Computed values

tetragonal Ir₂SrSi₂ (I4/mmm), -3% uniaxial strain parallel to [100] | hybrid DFT (HSE06) | calculated VBM–CBM gap 0.00 eV
trigonal Sn₄CuAuNi₂ (P3̄m1) | SCAN+rVV10 | calculated VBM–CBM gap 0.00 eV
monoclinic C₁₀H₁₆N₄O₄ (P2₁/c) | r2SCAN+D3(BJ) | calculated VBM–CBM gap 3.42 eV
trigonal ordered Mg₀.₂Hg₀.₈S (P3m1), P3m1 ordering, 20% unlike pairs | SOGGA11-X | calculated VBM–CBM gap 2.56 eV
triclinic magnesium pyrovanadate, uniaxial ε_[010] = +1%, ε⊥ = 0 | HISS | calculated VBM–CBM gap 5.40 eV
cubic ordered HgS₀.₂₅Te₀.₇₅ (P4̄3m), biaxially strained by -1.5% in the (001) plane | SOGGA11-X | calculated VBM–CBM gap 1.30 eV
tetragonal SnPbAl₂Rb₂ (P4mm) | vdW-DF-C09 | calculated VBM–CBM gap 0.00 eV
TaPdHg2 (P4/mmm) | DFT (r2SCAN) | calculated VBM–CBM gap 0.00 eV
CH7N7O4 (Pc), +0.75% biaxial strain in the (001) plane | B3LYP | calculated VBM–CBM gap 4.14 eV
TlSnSbBr6 (P312), -3.6% biaxial strain in the (0001) plane, other dimensions held | TASK | calculated VBM–CBM gap 2.85 eV
monoclinic V₂PtS₆ (C2/m), +2% uniaxial strain parallel to [010] | HSE06+D3(BJ) | calculated VBM–CBM gap 0.00 eV
trigonal Zn₅MgSe₂Te₄ (P3m1) | AM05 | calculated VBM–CBM gap 0.76 eV
rhombohedral GeSnSTe (R3m), [112̄0]–[0001] shear strain: +1.8% | hybrid DFT (HSE06) | calculated VBM–CBM gap 0.62 eV
Sn4Si9C (Cm) | DFT (r2SCAN) | calculated VBM–CBM gap 0.00 eV
cubic HgBaKSb (P4̄3m) | DFT (LDA) | calculated VBM–CBM gap 0.75 eV
post-perovskite magnesium metagermanate | MN15 | calculated VBM–CBM gap 7.12 eV; vs expt.: MgGeO3 (Pbca): optical gap = 5.68 eV (polycrystal, 295 K, diffuse reflectance)
monoclinic C₄H₁₀F₄GeS₂ (P2₁/c) | PBEsol+D3(BJ) | calculated VBM–CBM gap 4.49 eV
tetragonal Ni₃Pt₄Co (I4/mmm), at 1.5 GPa | optPBE-vdW | calculated VBM–CBM gap 0.00 eV
tetragonal Co₄Sc₅Sb (P4/mmm) | hybrid DFT (HSE06) (remark: doubtful: it relaxed to a cell whose proportions differ from the given one's by over 8%) | calculated VBM–CBM gap 0.00 eV
hexagonal Na₃Ba₃Sb₂Bi (P6̄2m) | DFT (PBEsol) | calculated VBM–CBM gap 0.67 eV
cubic indium disilicate (In₂Si₂O₇) (Fd3̄m), at 5 GPa | RS-DDH | calculated VBM–CBM gap 4.60 eV
tetragonal SnTaTi₂ (P4₂/mmc), biaxially strained by +1% in the (001) plane | HLE17 | calculated VBM–CBM gap 0.00 eV
orthorhombic CdPdMnTi (Pmmm), biaxially strained by -0.75% in the (010) plane | DFT (r2SCAN) (remark: doubtful) | calculated VBM–CBM gap 0.00 eV
monoclinic Nb₃TiSSe₇ (Pm) | HSE06+D3(BJ) | calculated VBM–CBM gap 0.00 eV
tetragonal AlPd₄Mg₃ (I4/mmm) | hybrid DFT (HSE06) | calculated VBM–CBM gap 0.00 eV
tetragonal Hf₂OCl₅ (I4/mmm), biaxially strained by -1% in the (001) plane | hybrid DFT (HSE06) | calculated VBM–CBM gap 0.00 eV
tetragonal LaKTe₄ (P4/nbm) | MGGAC | calculated VBM–CBM gap 1.02 eV
PdTe5 (C2/m), +2% biaxial strain in the (001) plane | hybrid DFT (HSE06) | calculated VBM–CBM gap 0.00 eV
rhombohedral Cu₂Rh₆Ca₃Ba (R3m) | hybrid DFT (HSE06) | calculated VBM–CBM gap 0.00 eV
tetragonal Co₆LaAs₂ (P4/mmm) | PBEsol+DMFT | calculated VBM–CBM gap 0.00 eV
hexagonal Cu₅Hg (P6̄2m) | HISS | calculated VBM–CBM gap 0.00 eV
CoGaGe (Pnma), -2.25% biaxial strain in the (001) plane | DFT (r2SCAN) | calculated VBM–CBM gap 0.00 eV